First-principles data

| crystal | symmetry | observed | method | V/N [Å³/atom] |
|---|---|---|---|---|
| LiCa₂AuN₂ | P4₂/mnm, #136 | - | r2SCAN meta-GGA | 16 |
| La₂WO₆ | P2₁2₁2₁, #19 | La2WO6 (Pmn21): volume = 15.04 Å³/atom (298 K, diffraction) | r2SCAN meta-GGA | 15 |
| Sc₃ZrCo | C2/m, #12 | - | r2SCAN meta-GGA | 21 |
| FeRhAu | Cmcm | - | r2SCAN meta-GGA | 15 |
| FrGa₃Cl₈ | C2/m, #12 | - | r2SCAN+rVV10 | 31 |
| K₂MnGeF₆ | R-3, #148 | - | r2SCAN+U | 16 |
| P₂N₇H₁₂Cl | P-1, #2 | - | r2SCAN+rVV10 | 9 |
| C₃H₁₂F₃N | Pnma, #62 | - | r2SCAN+rVV10 | 8 |
| HfCu₅Au₆ | Immm, #71 | - | r2SCAN meta-GGA | 15 |
| Y5Zn2Sb | I4/mcm | - | r2SCAN meta-GGA | 26 |
| Ba2FeN2 | C2/m | - | r2SCAN meta-GGA | 21 |
| TiCoPtAl | F-43m | - | r2SCAN meta-GGA | 14 |
| K2PuCl6 | P-1 | K2PuCl6 (C2/m): volume = 31.14 Å³/atom (diffraction) | r2SCAN+rVV10 | 29 |
| Ca₂Zn₃In₅ | Ibam, #72 | - | r2SCAN meta-GGA | 23 |
| ordered Ga₀.₅Al₀.₅Sb | R3m, #160 | - | r2SCAN+rVV10 | 29 |
| InRh₄Se₈ | F-43m, #216 | - | r2SCAN meta-GGA | 23 |
| AgI (silver iodide) | P6₃mc, #186 | AgI (P6mm): volume = 34.45 Å³/atom (diffraction) | r2SCAN+rVV10 | 32 |
| C₃₀H₃₂N₆NiO₄P₂S₄ | P-1, #2 | - | r2SCAN+rVV10 | 11 |
| Pb₂OSe | Pnma, #62 | - | r2SCAN meta-GGA | 25 |
| Cs₂Rb₃PuO₆ | C2/m, #12 | - | r2SCAN+U | 22 |
| NiPdF₂ | R-3m, #166 | - | r2SCAN+U+rVV10 | 14 |
| Ca3B2N4 | Immm | - | r2SCAN meta-GGA | 14 |
| WSb₃(PO₄)₆ | R3, #146 | - | r2SCAN+U | 14 |
| Ba₄In₃Sn | Pmm2, #25 | - | r2SCAN meta-GGA | 41 |